First-principles data

formula & space group & system & expt. & theory & remark & result \\
\hline
Ni3Sn & Pm-3m, #221 & keeping the Ni3Fe lattice & - & DFT (PBEsol) & - & net magnetization 0.00 μ_B/atom \\
AgCuPdSn & Pmmm, #47 & - & - & PET-OMat-S (machine-learned potential) & - & B0 109 GPa \\
Hf2SnS5Se & P3m1 & - & - & PET-OMAD-S+D3(BJ) (machine-learned potential) & - & enthalpy of formation -1.27 eV/atom \\
TaPtSe3Te & Cm & - & - & r2SCAN+D3(BJ) & - & enthalpy of formation -0.52 eV/atom \\
Eu2MgH6 & P-3m1 & - & - & DFT (PBEsol) & - & volume 10.8 Å³/atom \\
HfSiSe (hafnium silicon selenide) & P4/nmm, #129 & ε_biax = -1% in the (100) plane & unstrained HfSiSe (P4/nmm): a = 3.63, c = 8.32 Å; unstrained HfSiSe (tetragonal, P4/nmm): density = 8.65 g/cm³ (X-ray density) & DFT (r2SCAN) & - & c lattice constant 8.249 Å; mass per unit volume 8.883 g cm⁻³; mean nearest-neighbour distance 2.672 Å; minimum first-shell distance around Si 2.544 Å; longest Si bond length in the first coordination shell 2.774 Å; perpendicular strain ε⊥ along the (100) normal 0.607 % \\
MgCd3Se3Te & Pmm2, #25 & ε_biax = +0.5% in the (001) plane & - & PET-OMAD-S (machine-learned potential) & - & total energy per atom referenced to zero strain 0.371 meV/atom; mean in-plane stress (negative in compression) 0.515 GPa \\
PdAg2F5 & C2/m, #12 & - & - & SevenNet-l3i5 (machine-learned potential) & without LO-TO splitting & highest phonon wavenumber at q = 0 (without LO–TO splitting) 419 1/cm \\
Cu4SiGeTe6 & Cm, #8 & ε_biax = -1.6% in the (100) plane & - & DFT (r2SCAN) & - & electronic density of states near the Fermi level (within about 0.4 eV) 0.206 states/eV per atom; total energy per atom referenced to zero strain 4.888 meV/atom; mean in-plane stress (negative in compression) -1.921 GPa \\
CrCu5 & P4/mmm, #123 & - & - & DFT (PBEsol) & not the ground state; doubtful & mass per unit volume 9.059 g cm⁻³; mean nearest-neighbour distance 2.460 Å; unit cell dimension a 2.460 Å; c lattice constant 11.20 Å; average nearest-neighbor distance at the 12-coordinate Cu site 2.517 Å \\
PtRh3Cu2Al10 & Amm2, #38 & - & - & DFT (PBEsol) & - & volume 14.0 Å³/atom \\
HgCN2 & P21/c & - & - & Hartree-Fock & - & calculated lowest direct band-gap energy E_dir 10.19 eV \\
WCo2Rh & I4/mmm & at 5 GPa & - & LAK & - & net magnetization 0.00 μ_B/atom \\
CI3F & Pnma, #62 & under 1.5 GPa & - & HSE06+D3(BJ) & doubtful & orientationally averaged effective hole mass (harmonic average) 0.954 m_e \\
Sr3Ge2O7 & I4/mmm, #139 & [110] axis strained uniaxially by -1.5% & - & DFT (r2SCAN) & - & volume 12.1 Å³/atom \\
Ti6CoPd & I4/mmm, #139 & - & - & DFT (LDA) & - & electronic density of states near the Fermi level (within about 0.2 eV) 1.220 states/eV per atom \\